DFT results

When MgZr2N3Br (P4/mmm, #123) is calculated with optB86b-vdW, the volume is 14.3 Å³/atom.
We ran PBE on RuCoNi3Al5 (Amm2, #38) (uniaxial [010] strain of -1.5%) and found that its volume is 12.3 Å³/atom.
We ran PET-OMat-S (machine-learned potential) on hcp iridium (P6_3/mmc, #194) and found that its volume is 14.6 Å³/atom. As measured, Ir (Fm-3m) has a volume of 14.15 Å³/atom (diffraction).
When NiAs-type MoN (P63/mmc) is calculated with r2SCAN, the volume is 10.0 Å³/atom. As measured, MoN (P63mc) has a volume of 10.01 Å³/atom (diffraction).
When SiGe7 (Cm, #8) (external pressure of 2 GPa) is calculated with Tersoff (force field), the volume is 21.7 Å³/atom.
We ran PBE on Sr2LaTaAs4 (C2/m) (+1% uniaxial strain along [010]) and found that its volume is 26.8 Å³/atom.
We ran PBEsol on cubic perovskite caesium cadmium fluoride (+2% equibiaxial strain in (001)) and found that its volume is 18.4 Å³/atom.
When B2 RuGa (Pm-3m, #221) is calculated with r2SCAN, the volume is 13.5 Å³/atom. In experiments on RuGa (Pm-3m), the volume is 13.64 Å³/atom (diffraction).